Pb3CdSn2Se6 (Cmmm), on the lattice of Pb3CdSn2S6; r2SCAN; computed E$_{gap}$: 0.00 eV
orthorhombic ordered Si$_{0.5}$Ge$_{0.5}$ (Imm2); PBEsol; computed E$_{gap}$: 0.37 eV; vs measured: Si0.5Ge0.5 (alloy, amorphous): optical gap = 1.45 eV (film, hydrogenated a-Si,Ge:H, about 50 at.% Ge, glow discharge, Tauc plot)
α-cristobalite GeO2 (P41212), +1% uniaxial strain along [110], other dimensions held; PBE0@PBE; computed E$_{gap}$: 6.07 eV; vs measured: unstrained GeO2 (rutile, P42/mnm): band gap = 4.68 eV (10 K, optical absorption)
YInGa4N6 (Cm); GW (G₀W₀@PBEsol); computed E$_{gap}$: 2.14 eV